DFT results

When HF (solid, Cmc21) at ambient pressure is measured, the density is 1.653 g/cm³ (179.4 K). When hydrogen fluoride [Cmc21] (at 1 GPa) is calculated with HSE06+D3, the c is 4.055 Å, the crystal density is 2.033 g/cm3, the mean nearest-neighbour distance is 0.984 Å and the first-shell ⟨d⟩ at the F site is 0.984 Å.
We ran PET-OMAD-S (machine-learned potential) on In2Ga2P3Sb [Cmm2] and found that its Voigt–Reuss–Hill shear modulus is 30.41 GPa, its VRH-averaged elastic modulus E is 78.48 GPa, its ν_VRH is 0.290, its Vickers hardness H_V from an empirical formula is 4.593 GPa, its polycrystalline longitudinal sound velocity is 4.577 km s⁻¹ and its polycrystalline shear wave velocity is 2.488 km s⁻¹.
We ran HSE06 on FrK4Br5 [Immm] and found that its ΔE_f is -1.90 eV atom⁻¹.
As measured, Ag2CO3 (monoclinic, P21/m) at ambient pressure has a band gap of 2.5 eV. When monoclinic silver carbonate (at 2.5 GPa) is calculated with LAK, the computed VBM–CBM gap is 1.02 eV.
We ran LDA on Ga3Al2BAs6 [P3m1] (+0.8% biaxial strain in the (0001) plane) and found that its ΔE vs. the undeformed cell is 1.418 meV atom⁻¹ and its mean in-plane stress (negative in compression) is 1.358 GPa.
When BaMgAsH [P3m1] is calculated with PBEsol, the cell volume per atom is 21.4 Å3/atom.
When Hg3ZnS3Te [Pm] is calculated with HISS, the cell volume per atom is 26.0 Å3/atom.
When AuCu5In2 [I4/mmm] is calculated with PBEsol+D3(BJ), the electronic DOS in a window of about ±0.2 eV centered on the Fermi energy is 0.275 states/eV per atom.
We ran r2SCAN on Sc6RuP2 [P-62m] and found that its ΔE_f is -0.93 eV atom⁻¹.
We ran HSE06 on Pb3STeSe [C2/m] and found that its highest Gamma-point phonon wavenumber of the calculated cell is 190.7 cm-1 and its energy of mixing ΔE_mix (reference states: Pb3STe2 and Pb3SSe2, both in space group P-3m1) is 13.95 meV atom⁻¹.
When FrCsKLaI6 [F-43m] is calculated with PBEsol (remark: doubtful), the hole effective mass m_h* harmonically averaged over directions is 1.304 m0.
When Ca3NP [P63/mmc] is calculated with PBEsol, the computed VBM–CBM gap is 0.74 eV.
When Ca2Hf3O8 [C2/m] is calculated with SevenNet-l3i5 (machine-learned potential), the ΔE_f is -3.41 eV atom⁻¹.
When MgRh3B [Amm2] is calculated with SCAN, the electronic DOS in a window of about ±0.2 eV centered on the Fermi energy is 0.668 states/eV per atom.
When Nb2SnS2Se4 [P3m1] is calculated with rVV10, the compression modulus is 42 GPa.
We ran HSE06 on CaSnTe2 [R-3m] and found that its computed minimum direct energy gap is 1.540 eV.
When Cs2AgAs [Cmcm] (+3% biaxial strain in the (001) plane) is calculated with HSE06, the computed VBM–CBM gap is 1.66 eV.
When Ga2Al2N3P [P3m1] (+0.8% biaxial strain in the (0001) plane) is calculated with HSE06, the computed VBM–CBM gap is 0.00 eV.
When Pt6InSi [P4/mmm] is calculated with PBEsol, the single-crystal elastic constant C33 is 336.4 GPa, the single-crystal elastic constant C44 is 87.53 GPa, the ν_VRH is 0.372, the polycrystalline longitudinal sound velocity is 4.317 km s⁻¹, the polycrystalline shear wave velocity is 1.951 km s⁻¹ and the θ_D^el is 264.8 K.
We ran LDA on ordered SnS0.75Se0.25 [I4/mmm] (remark: doubtful: it includes the strain energy of another functional's geometry) and found that its ΔE_f is -0.49 eV atom⁻¹.
When YAgSe2 [P-3m1] is calculated with HSE06, the compression modulus is 57 GPa.
We ran r2SCAN on SrAgCuSi2 [F222] and found that its cell volume per atom is 18.8 Å3/atom.
We ran r2SCAN on molybdenum diarsenide [C2/m] (on the lattice of TaAs2) and found that its mean nearest-neighbour distance is 2.610 Å and its average distance from the Mo site to its 11 nearest neighbors is 2.853 Å.
When HfV2InC [P4/mmm] is calculated with HSE06, the cell volume per atom is 14.8 Å3/atom.
When PbSnSSe [R-3m] is calculated with HSE06, the cell volume per atom is 26.9 Å3/atom.
When TiAuZnAl [Pmmm] (on the lattice of TiAuZnGa) is calculated with PET-OMAD-S (machine-learned potential), the softest optical mode frequency at q = 0 (negative if unstable) is 84.28 cm-1.
When ordered Sc0.25Al0.75N [P3m1] (+1% biaxial strain in the (0001) plane) is calculated with vdW-DF2, the computed VBM–CBM gap is 3.00 eV.
We ran PET-OMAD-S (machine-learned potential) on Ca2CN2I2 [C2/m] and found that its Voigt–Reuss–Hill shear modulus is 11.43 GPa, its VRH-averaged elastic modulus E is 28.60 GPa, its ν_VRH is 0.251, its polycrystalline longitudinal sound velocity is 3.096 km s⁻¹, its polycrystalline shear wave velocity is 1.786 km s⁻¹ and its θ_D^el is 202.6 K.
We ran vdW-DF-cx on Cd2SeO [P-4m2] (remark: doubtful: the cell and its end members may not have kept one structure) and found that its energy of mixing ΔE_mix (reference states: CdSe and CdO, both in space group F-43m) is 78.60 meV atom⁻¹.
We ran r2SCAN on BaCaAu2AsP [C2/m] and found that its crystal density is 7.822 g/cm3, its mean nearest-neighbour distance is 2.761 Å, its lattice parameter along the a axis is 18.65 Å, its lattice constant b is 4.413 Å, its c is 7.662 Å and its ∠(a, c) of the conventional cell is 114.2 °.
When CaMgAsO4F (C2/c) at ambient pressure is measured, the volume is 12.11 Å³/atom (diffraction). We ran r2SCAN on tilasite (CaMgAsO4F) (at 4 GPa) and found that its cell volume per atom is 11.7 Å3/atom.
As measured, unstrained CdSiP2 (I-42d) has a band gap of 2.2 eV. We ran HSE06 on cadmium silicon phosphide chalcopyrite (+1% uniaxial strain along [100]) and found that its computed VBM–CBM gap is 1.98 eV.